- K₄H₄TeS₃ [No. 1]: DFT-PBEsol lattice parameter a 5.339 Å, unit-cell edge length b 7.394 Å, c-axis length 7.558 Å, crystallographic density Dx 2.376 g/cm³, avg. NN distance rNN 1.929 Å
- γ-magnesium orthogermanate: DFT-r2SCAN lattice parameter a 8.242 Å, crystallographic density Dx 4.396 g/cm³, avg. NN distance rNN 1.864 Å, average bond length from Ge to its 4 closest atoms 1.786 Å; vs experiment: a = 8.255 Å (spinel, high-pressure phase), density 4.38 g/cm³ (spinel)
- MoRu₂ [No. 194]: DFT-r2SCAN lattice parameter a 2.741 Å, c-axis length 13.08 Å, crystallographic density Dx 11.63 g/cm³, avg. NN distance rNN 2.679 Å
- Y₅Zn [No. 123]: DFT-r2SCAN lattice parameter a 3.581 Å, c-axis length 13.98 Å, crystallographic density Dx 4.723 g/cm³, avg. NN distance rNN 3.327 Å
- CsTlCu₂Br₃Cl [No. 1], -1.2% biaxial strain in the (001) plane: DFT-r2SCAN lattice parameter a 6.669 Å, unit-cell edge length b 6.960 Å, c-axis length 7.221 Å, crystallographic density Dx 4.545 g/cm³, avg. NN distance rNN 2.473 Å, d_min(Cl–first shell) 2.125 Å
- β-cristobalite silica [No. 122]: DFT-r2SCAN lattice parameter a 4.962 Å, c-axis length 7.325 Å, crystallographic density Dx 2.213 g/cm³, avg. NN distance rNN 1.613 Å, average bond length from Si to its 4 closest atoms 1.613 Å; vs experiment: a = 5.07, c = 7.17 Å (β-cristobalite); SiO2 (hexagonal): density 2650 kg/m³ (298 K)
- Bi2O3 [R-3c]: DFT-PBEsol lattice parameter a 6.313 Å, c-axis length 13.82 Å, crystallographic density Dx 9.732 g/cm³, avg. NN distance rNN 2.263 Å; vs experiment: Bi2O3 (α (bismite), P21/c): density 9.371 g/cm³ (X-ray)
- BaVNiP2 [I-4m2], +0.8% biaxial strain in the (110) plane: DFT-PBEsol lattice parameter a 3.867 Å, c-axis length 12.61 Å, crystallographic density Dx 5.441 g/cm³, avg. NN distance rNN 2.503 Å, d_min(V–first shell) 2.298 Å, longest V bond length in the first coordination shell 2.298 Å
- CuCrO₂ (cuprous chromite) [No. 63], -3% uniaxial strain along [100]: DFT-PBEsol lattice parameter a 2.869 Å, unit-cell edge length b 4.948 Å, c-axis length 11.58 Å, crystallographic density Dx 5.961 g/cm³, avg. NN distance rNN 1.868 Å, d_min(Cu–first shell) 1.838 Å
- AlB₂N₃ [No. 44], -1% biaxial strain in the (010) plane: DFT-r2SCAN lattice parameter a 2.697 Å, unit-cell edge length b 8.211 Å, c-axis length 3.875 Å, crystallographic density Dx 3.507 g/cm³, avg. NN distance rNN 1.613 Å, d_min(N–first shell) 1.574 Å
- Pd4CuGaAs [P4/mmm]: DFT-r2SCAN lattice parameter a 3.980 Å, c-axis length 6.650 Å, crystallographic density Dx 9.994 g/cm³, avg. NN distance rNN 2.569 Å
- Si₃C [No. 156]: DFT-r2SCAN lattice parameter a 3.413 Å, c-axis length 17.57 Å, crystallographic density Dx 2.705 g/cm³, avg. NN distance rNN 2.027 Å, d_min(C–first shell) 1.913 Å, longest C bond length in the first coordination shell 2.049 Å
- WP₂ (tungsten diphosphide) [No. 12], +3% biaxial strain in the (100) plane: DFT-r2SCAN lattice parameter a 8.448 Å, unit-cell edge length b 3.285 Å, c-axis length 7.699 Å, crystallographic density Dx 8.867 g/cm³, avg. NN distance rNN 2.402 Å, d_min(P–first shell) 2.196 Å; vs experiment: WP2 (alpha, monoclinic OsGe2-type, C2/m): a = 8.49, b = 3.162, c = 7.456 Å (single crystal, single-crystal X-ray diffraction, on the paper's own axes); unstrained WP2 (α, C2/m): density 9.3 g/cm³
- Mg₂Sc₂Ni [No. 139], +1% biaxial strain in the (001) plane: DFT-r2SCAN lattice parameter a 3.238 Å, c-axis length 19.32 Å, crystallographic density Dx 3.235 g/cm³, avg. NN distance rNN 2.878 Å, d_min(Ni–first shell) 2.732 Å, longest Ni bond length in the first coordination shell 2.732 Å
- Ca2Mg2AsS2Cl [Imm2]: DFT-r2SCAN lattice parameter a 5.480 Å, unit-cell edge length b 5.689 Å, c-axis length 11.21 Å, crystallographic density Dx 2.882 g/cm³, avg. NN distance rNN 2.671 Å
- In₆P₄SbAs [No. 8], +3% biaxial strain in the (010) plane: DFT-r2SCAN lattice parameter a 22.88 Å, unit-cell edge length b 4.200 Å, c-axis length 7.633 Å, crystallographic density Dx 4.847 g/cm³, avg. NN distance rNN 2.622 Å, d_min(Sb–first shell) 2.765 Å